Crystal; Symmetry; Functional; Volume [Å^3/atom]; experimental value
tetragonal OSn; -; PBE+D3(BJ); 17.5; volume = 17.48 Å³/atom (diffraction)
La3Y3TaNbO14; P1; DFT (PBEsol); 13.7; -
AsCd2I; P3m1; PET-OMAD-S+D3(BJ) (machine-learned potential); 31.1; -
HfSSe; P3m1; PBE+D3(BJ); 23.0; -